Calculated properties

At the PBE level, zinc-blende AlSb shows an average volume per atom of 30.3 Å^3/atom. In experiments on it, the volume is 28.86 Å³/atom (diffraction).
At the LDA level, Hf2WNbO8 (Cmmm) shows an average volume per atom of 11.7 Å^3/atom.
At the PBE+D3(BJ) level, HfTe2 (P-3m1) (+3.6% biaxial strain parallel to (0001)) shows an average volume per atom of 30.1 Å^3/atom.
At the optB88-vdW level, ZrSe2 (P2_1/c) shows an average volume per atom of 23.7 Å^3/atom.
According to PBEsol, 2H-AuAlO2 (+1% biaxial strain parallel to (0001)) has an average volume per atom of 11.4 Å^3/atom.
According to PBEsol, ordered Ta0.25Nb0.75N (P-6m2) (uniaxial strain ε = +1.5% along [0001]) has an average volume per atom of 10.8 Å^3/atom.
According to r2SCAN, Cu3NbSe2S2 (Cmm2) has an average volume per atom of 21.6 Å^3/atom.
At the PBEsol level, TiTa (Cmmm) shows an average volume per atom of 17.0 Å^3/atom.
At the PBEsol level, AuCu3-type ThSn3 shows an average volume per atom of 25.8 Å^3/atom. Measurements on ThSn3 (Pm-3m) find a volume of 26.31 Å³/atom (diffraction).
At the LDA level, ZrSnTe4 (P2/m) shows an average volume per atom of 29.7 Å^3/atom.
According to optB88-vdW, NbWS4 (Cm) (uniaxial strain ε = -1.5% along [010]) has an average volume per atom of 18.8 Å^3/atom.
According to PET-OMAD-S+D3(BJ) (machine-learned potential), Li5BiO (F-43m) (at 2 GPa) has an average volume per atom of 14.8 Å^3/atom.
At the PBEsol level, SnSiSe4 (C2) shows an average volume per atom of 30.6 Å^3/atom.
According to PBE, SnZn4O5 (R3m) has an average volume per atom of 13.5 Å^3/atom.
At the PBE level, Sc3In2GaN6 (R3) shows an average volume per atom of 14.5 Å^3/atom.
At the r2SCAN level, TiNi2In (Fm-3m) (+1.5% biaxial strain in the (001) plane) shows an average volume per atom of 14.1 Å^3/atom.
According to PBE, zinc-blende AlN has an average volume per atom of 10.6 Å^3/atom. Experiment gives AlN (P63mc) a volume of 10.43 Å³/atom (diffraction).
According to MACE-MPA-0 (machine-learned potential), TiTaRuAg (F-43m) (at 2 GPa) has an average volume per atom of 16.4 Å^3/atom.
At the PBE level, ordered In0.5Ga0.5P0.5As0.5 (Pmm2) shows an average volume per atom of 25.0 Å^3/atom.
According to BLYP, HfZr4NbN6 (Cm) has an average volume per atom of 12.3 Å^3/atom.
According to SCAN, Co4GeSi3 (R3) (at 12 GPa) has an average volume per atom of 10.3 Å^3/atom.
At the PBE+D3(BJ) level, alpha-quartz SiO2 (P3121) (-0.5% biaxial strain in the (0001) plane) shows an average volume per atom of 12.5 Å^3/atom. Measurements on unstrained SiO2 (P3221) find a volume of 12.56 Å³/atom (diffraction).
According to PBE, In3Li5O4 (C2/m) has an average volume per atom of 14.0 Å^3/atom.
According to PBE, Cu2MnSnO4 (I-42m) has an average volume per atom of 13.5 Å^3/atom.
According to PBEsol, LaLuO3 (P3m1) (uniaxial strain ε = +1.5% along [11-20]) has an average volume per atom of 14.1 Å^3/atom.
According to PBEsol, HfAgSi2 (P4/nmm) has an average volume per atom of 16.2 Å^3/atom.
According to PBE, Au4AgIn2Sn (Pmm2) has an average volume per atom of 21.3 Å^3/atom.
At the GFN1-xTB (tight binding) level, Pb2SiSe4 (P2_1/c) (uniaxial strain ε = +1% along [001]) shows an average volume per atom of 25.4 Å^3/atom. Experimentally, unstrained Pb2SiSe4 (P21/c) has a volume of 27.97 Å³/atom (diffraction).
According to SevenNet-l3i5 (machine-learned potential), polar orthorhombic HfO2 (Pca2_1) has an average volume per atom of 11.3 Å^3/atom. Experiment gives HfO2 (P21/c) a volume of 11.53 Å³/atom (diffraction).
According to PBE, defect chalcopyrite CdAl2Te4 (I-4) (uniaxial strain ε = -1% along [100]) has an average volume per atom of 33.5 Å^3/atom.
According to MACE-MPA-0 (machine-learned potential), ZnGeSi2N4 (I-4) has an average volume per atom of 11.6 Å^3/atom.
At the PBEsol level, Ta2NbC3 (P3) shows an average volume per atom of 11.9 Å^3/atom.